## YNi4As2 (P4_2/mnm), neutral Y vacancy defect (Vac_Y), 28-atom cell
BEEF-vdW results
D(E) averaged from about 0.4 eV below to about 0.4 eV above EF: 0.802 states/eV per atom

## niobium metal (Nb) (Fd-3m)
HSE06 results
mean atomic volume: 18.5 Å³ per atom
experiment: Nb (Im-3m): volume = 18.56 Å³/atom (diffraction)

## PdPt2NiGe2 (P3m1), Cu-for-Pt substitution (Cu_Pt) (next to 4 Ge, 3 Pd and 3 Pt), 1 in 12
r2SCAN results
length of lattice vector a: 4.012 Å
unit-cell edge length c: 6.436 Å
average of the 10 shortest interatomic distances from the doping site: 2.704 Å
change in cell volume per atom: -0.641 %

## Na4TlI5 (Immm), (001) surface, 11.5 Å film
HSE06 results
calculated lowest direct band-gap energy E_dir: 3.686 eV

## Ag7Al3 (110) (Pmm2), 7.1 Å film
HSE06 results
calculated band gap: 0.00 eV

## Ca3VN3 (Cmcm), Cd-for-vanadium substitution (Cd_V), 1 in 4
LDA results
remark: doubtful: it includes the strain energy of another functional's geometry
ΔE_sub: 4.14 eV

## Hg2Zn2SeTe3 (11-20) (P3m1), 10.9 Å film
HSEsol results
ionisation energy: 5.63 eV

## Ag4Tl4S6TeSe (P1)
r2SCAN results
mean interatomic distance between tellurium and its 4 nearest neighbouring atoms: 2.806 Å

## LaRuPdSi2 (I-4m2), Ba-for-La substitution (Ba_La), 1 in 9
r2SCAN results
D(E) averaged from about 0.4 eV below to about 0.4 eV above EF: 0.519 states/eV per atom

## Mg2Rh5B4 (Fmmm), N substituting for B, 25% N
r2SCAN results
D(E) averaged from about 0.4 eV below to about 0.4 eV above EF: 0.330 states/eV per atom

## IrPtSi (F-43m), neutral Si interstitial (Si_i), 48-atom cell, from the pure elements
LDA results
remark: doubtful: it includes the strain energy of another functional's geometry
E_f: -0.36 eV

## AgZnAsO4 (I-4)
r2SCAN results
mean atomic volume: 14.6 Å³ per atom

## ReAl12 (001) (Im-3), 7.5 Å film
PBEsol results
remark: doubtful
electron work function: 3.97 eV

## PtAu (P4/nmm), neutral Au vacancy defect (Vac_Au), 36-atom cell
r2SCAN results
mean outward displacement of first-shell atoms from the defect site: -0.059 Å
maximum atomic displacement in the host lattice: 0.108 Å

## TaMn2Si (Fm-3m)
PBEsol+DMFT results
largest screened d-shell local moment in the paramagnetic phase: 0.421 μB
instantaneous d-shell moment (maximum over sites): 1.857 μB

## CdAt2 (P-3m1)
LDA results
electron band mass: 0.11 m_0

## Zr2CoS4 (010) (Cm), 3.6 Å film
PBEsol results
surface formation energy: 0.89 J m-2

## Y2Pt8P (Cm), neutral Pt vacancy defect (Vac_Pt) (site 2 of 5), 33-atom cell, from the pure elements
HSE06 results
remark: doubtful: it includes the strain energy of another functional's geometry
E_f: 2.12 eV

## V3GaC (Cmcm), (110) surface, 5.7 Å film
MACE-MPA-0 (machine-learned potential) results
surface formation energy: 2.73 J m-2

## GdGa2 (10-11) (P6/mmm), 10.8 Å film
HSE06 results
D(E) averaged from about 0.2 eV below to about 0.2 eV above EF: 0.362 states/eV per atom
spin polarization near EF: -6.38 %
largest atomic spin magnetic moment: 7.160 μB

## Ba3Zn3Ga (P-1), Zr-for-Ba substitution (Zr_Ba) (7-fold site), 1 in 12
HSE06 results
remark: doubtful: this method may have relaxed the cell to another structure than the given one
D(E) averaged from about 0.4 eV below to about 0.4 eV above EF: 0.670 states/eV per atom

## Co2Si3, film, in (0001) orientation,, about 9 Å thick
PBEsol results
D(E) averaged from about 0.2 eV below to about 0.2 eV above EF: 0.693 states/eV per atom

## Ga6PAs5 (P31m), neutral As vacancy defect (Vac_As) (site 1 of 2), 36-atom cell, from the pure elements
LDA results
remark: doubtful: it includes the strain energy of another functional's geometry
E_f: 3.12 eV

## TiNbGaC (P63mc)
rev-vdW-DF2 results
D(E) averaged from about 0.4 eV below to about 0.4 eV above EF: 0.338 states/eV per atom